crystal & symmetry & case & experiment & theory & remark & result \\
\hline
LuBiO4 & P21/c & under uniaxial strain of -1% in the [001] direction & - & DFT-HSE06 & - & mean atomic volume 13.0 Å³/atom \\
Co6GaAl5 & Cmmm & - & - & WC & - & density of electronic states g(E) within roughly 0.4 eV on either side of the Fermi level 0.520 states/eV per atom \\
Ti2Pt2InSb & I-42d & (001) plane strained biaxially by +2.4%, remaining dimensions unchanged & - & DFT-PBEsol & - & directional harmonic mean hole mass ⟨1/m_h*⟩⁻¹ 0.820 m_e; energy relative to the unstrained structure 20.91 meV per atom; avg. in-plane stress (+ = tension) 6.966 GPa \\
HfRh & P4/mmm & on the lattice of TaRh & - & PET-OMat-S (machine-learned potential) & - & bulk elastic modulus 240 GPa \\
Na4CdAs2 & R-3m & - & - & LAK & - & electron effective mass 0.19 m_e \\
Nb8Ru & I4/mmm & - & - & PET-OMat-S (machine-learned potential) & - & mean atomic volume 17.8 Å³/atom \\
Ge7S2SeTe4 & R3m & - & - & DFT-r2SCAN & - & mean atomic volume 25.2 Å³/atom \\
MgGa2SiN4 & Pmm2 & - & - & DFT-HSE06 & - & calculated bandgap energy 2.87 eV \\
Ta2VFe3 & R-3m & - & - & SevenNet-0 (machine-learned potential) & - & elastic stiffness c44 41.15 GPa; polycrystalline Poisson's ratio ν (Hill average) 0.364; polycrystalline P-wave velocity 4.464 km s⁻¹; aggregate shear-wave velocity V_S 2.062 km s⁻¹; elastic-constant Debye temperature T_D 291.4 K \\
Li2AgAsSeS3 & Cm & - & - & PBEsol+D3(BJ) & - & calculated smallest direct gap 1.365 eV \\
CsGeO6Cl & P312 & - & - & r²SCAN0 & - & calculated bandgap energy 5.28 eV \\
MgZnO2 & I-42d & biaxial ε_∥ = +0.75%, (001) plane & MgZnO2 (alloy, P63mc): band gap 4.5 eV (film) & DFT (LDA) & - & calculated bandgap energy 2.11 eV \\
RuNi3 & Pm-3m & - & - & WC & without LO-TO splitting & ω_max(Γ) 240 cm⁻¹ \\
C4H5BrClN3 & P-1 & biaxial ε_∥ = +1.5%, (001) plane & - & HSE06+D3 & - & calculated smallest direct gap 3.591 eV; directional harmonic mean hole mass ⟨1/m_h*⟩⁻¹ 2.001 m_e; energy relative to the unstrained structure 0.012 meV per atom; avg. in-plane stress (+ = tension) 0.180 GPa \\
Ge2TeS3 & C2 & +1% uniaxial strain along [010] & - & DFT-HSE06 & - & lattice constant a 10.71 Å; lattice constant b 5.846 Å; unit-cell edge length c 6.185 Å; density 3.665 g/cm³; mean nearest-neighbour distance 2.287 Å; min. Ge–1NN distance 2.230 Å \\
USn & P4/mmm & - & - & DFT-PBEsol & - & formation energy per atom 0.12 eV/atom \\
V2Pt2Se7Te & P3m1 & ferromagnetic order & - & rVV10 & - & density of electronic states g(E) within roughly 0.4 eV on either side of the Fermi level 0.545 states/eV per atom; spin polarisation near the Fermi level 66.48 %; highest spin magnetic moment among all atomic sites 1.409 μB \\
AgNa4Cl5 & Immm & lattice fixed to that of KNa4Cl5 & - & DFT-HSE06 & - & calculated smallest direct gap 4.432 eV; Voigt–Reuss–Hill shear modulus 8.28 GPa; Young's modulus E in the Hill approximation 21.42 GPa; polycrystalline Poisson's ratio ν (Hill average) 0.294; polycrystalline P-wave velocity 3.334 km s⁻¹; aggregate shear-wave velocity V_S 1.802 km s⁻¹ \\
Ga6P4SbAs & C222 & lattice fixed to that of In6P4SbAs & - & DFT-PBEsol & - & bulk elastic modulus 21 GPa \\
PdCu & R-3m & under 9 GPa pressure & PdCu (Pm-3m) at ambient pressure: band gap 0 eV (metallic, no gap) & r²SCAN-L & - & calculated bandgap energy 0.00 eV \\
Mg2SnZnO4 & P2/m & under 8 GPa pressure & - & DFT-PBEsol & - & mean atomic volume 10.7 Å³/atom \\
Ca3Ga4Al2 & C2/m & - & - & PET-MAD-S 1.6 (machine-learned potential) & - & bulk elastic modulus 51 GPa \\
BeCd3S2Se2 & R3m & - & - & PET-OMAD-S (machine-learned potential) & - & formation energy per atom -0.56 eV/atom \\
RhPdAs & P-62m & under uniaxial strain of +1% in the [0001] direction & - & DFT-r2SCAN & - & mean atomic volume 14.9 Å³/atom \\
Ag2CdSnSe3Te & Ama2 & - & - & DFT-r2SCAN & - & density 5.696 g/cm³; mean nearest-neighbour distance 2.613 Å; lattice constant a 8.696 Å; lattice constant b 8.659 Å; unit-cell edge length c 12.57 Å \\
Pb3CdSe2Te2 & R-3m & biaxial ε_∥ = -1.5%, (11-20) plane & - & DFT-PBEsol & - & calculated bandgap energy 0.41 eV \\
MgRu2CoC & P4/mmm & - & - & RPA@PBEsol & doubtful: it includes the strain energy of another functional's geometry & formation energy per atom 0.07 eV/atom \\
PtFe6Ni7 & P4/mmm & at 6 GPa & - & DFT-PBEsol & - & magnetization M 1.40 μB per atom \\
Na2AuBi & Cmcm & - & - & DFT-PBEsol & - & elastic-constant Debye temperature T_D 152.2 K \\
Bi2Te3 & Fdd2 & +1% biaxial strain in the (100) plane & unstrained Bi2Te3 (R-3m): volume 33.87 Å³/atom (diffraction) & DFT-PBEsol & - & mean atomic volume 34.6 Å³/atom \\
TaRh & Pmma & - & - & optB88-vdW & doubtful: it includes the strain energy of another functional's geometry & formation energy per atom -0.49 eV/atom \\
YBr3 & Pmmn & - & - & DFT-HSE06 & - & mean atomic volume 39.2 Å³/atom \\